Calculated properties

UO3H [Cm]; r2SCAN+rVV10; volume 11.4 Å³/atom
TlCsSe [P6_3mc]; PBE; density 5.39 g/cm³; energy above competing phases 35 meV/atom; cohesive energy 2.53 eV/atom
GaSrLiH6 [F-43m]; a learned potential, on a structure that the potential relaxed and DFT didn't; volume by a learned potential, on a structure that it relaxed and DFT didn't 10.87 Å³ per atom; formation energy by a learned potential, on a structure that it relaxed and DFT didn't -0.232 eV per atom; energy above rivals by a learned potential, on a structure that it relaxed and DFT didn't 120 meV per atom
AlGaO3 [R3c]; PBE; density 5.13 g/cm³; cohesive energy 5.47 eV/atom
LiMnPO4 [I-4]; r2SCAN+U; volume 12.5 Å³/atom; vs observed: LiMnPO4 (Pnma): volume 10.81 Å³/atom (diffraction)
Be4NaSbO7 [F-43m]; r²SCAN; calculated least direct gap 3.71 eV
RuAl2 [I4/mmm]; r²SCAN; density 6.26 g/cm³; energy above competing phases 20 meV/atom; cohesive energy 5.24 eV/atom; states at Fermi level 0.04 per eV per atom; vs observed: RuAl2 (Fddd): density 6.206 g/cm³ (X-ray)
ScMgCuS3 [R3m]; HSE06; volume 18.3 Å³/atom